First-principles data

- NbHfLaO$_6$ (space group P$\bar{3}$1c), -1% isotropic strain within the (0001) plane: SevenNet-l3i5+D3(BJ) (machine-learned potential) volume 14 Å³/atom
- Pb$_3$SrSe$_4$ (space group Cmmm): hybrid DFT (HSE06) volume 30 Å³/atom
- CaRbCsClI$_3$ (space group Imm2): DFT (PBEsol) volume 43 Å³/atom
- In$_4$MgAgLa (space group P4/mmm): hybrid DFT (HSE06) volume 26 Å³/atom
- L12 Pd$_3$Pt (space group Pm$\bar{3}$m): hybrid DFT (HSE06) volume 15 Å³/atom
- Ga$_2$Li$_2$ScCa (space group P$\bar{3}$m1), +4.5% isotropic strain within the (0001) plane: BEEF-vdW volume 23 Å³/atom
- GeNb$_3$C$_3$Sn (space group Pmm2): r²SCAN+rVV10 volume 17 Å³/atom
- α-sodium aluminate (space group R$\bar{3}$m): WC volume 9 Å³/atom
- calcite-type sodium nitrate: MACE-MPA-0 (machine-learned potential) volume 13 Å³/atom; vs measured: volume 12.48 Å³/atom (293 K, diffraction)
- CaPdRuSi2 (space group I-4m2): MACE-MPA-0 (machine-learned potential) volume 17 Å³/atom
- HgNa$_2$SiS$_4$ (space group I$\bar{4}$2m), under uniaxial strain of -4.5% in the [110] direction: DFT (r2SCAN) volume 24 Å³/atom
- CuCsF$_5$ (space group Immm): HISS volume 17 Å³/atom
- AuCuBa$_2$O$_4$ (space group P4/mmm), -3% isotropic strain within the (100) plane: hybrid DFT (HSE06) volume 16 Å³/atom
- NaPd2 (space group Fd-3m): DFT (PBEsol) volume 17 Å³/atom
- W$_2$VC$_2$ (space group Immm): DFT (r2SCAN) volume 11 Å³/atom
- WC-type NbN (space group P-6m2): DFT (LDA) volume 10 Å³/atom; vs measured: volume 10.44 Å³/atom (diffraction)
- ordered In$_{0.25}$Al$_{0.75}$As (space group Pmm2): DFT (r2SCAN) volume 24 Å³/atom
- AlB$_3$N$_4$ (space group P$\bar{4}$m2): optB86b-vdW volume 7 Å³/atom
- NiPd$_2$Si$_6$ (space group P$\bar{3}$m1): DFT (LDA) volume 15 Å³/atom
- Zn$_2$Mg$_2$SeTe$_3$ (space group P$\bar{4}$m2): r²SCAN+rVV10 volume 29 Å³/atom
- MgCd3Pt4In4 (space group P-43m): HISS volume 22 Å³/atom
- InAl4N5 (space group I-4m2): hybrid DFT (HSE06) volume 11 Å³/atom
- GaInNAs (space group R3m): DFT (r2SCAN) volume 19 Å³/atom
- LuSeF (space group Cmcm): DFT (PBEsol) volume 20 Å³/atom
- NiY$_2$Mg (space group Cmmm): vdW-DF3-opt1 volume 23 Å³/atom
- tetragonal perovskite SRO (space group I4/mcm), -0.5% isotropic strain within the (110) plane: DFT (r2SCAN) volume 12 Å³/atom; vs measured: unstrained SrRuO3 (Pnma): volume 12.08 Å³/atom (diffraction)
- ordered NaBr$_{0.75}$I$_{0.25}$ (space group Pm$\bar{3}$m): PET-OMAD-S (machine-learned potential) volume 28 Å³/atom
- Hf$_4$P (space group Pm$\bar{3}$m): M06-SX volume 22 Å³/atom
- Cu$_2$FeCa$_3$O$_6$ (space group C2/m): HSE12s (remark: doubtful) volume 12 Å³/atom
- cubic antiperovskite Sr$_3$NSb: DFT (r2SCAN) volume 28 Å³/atom
- Sn$_2$BeMgAs$_4$ (space group I$\bar{4}$): rSCAN volume 25 Å³/atom
- copper dialuminide (space group P2/m): DFT (r2SCAN) volume 14 Å³/atom; vs measured: CuAl2 (I4/mcm): volume 14.96 Å³/atom (diffraction)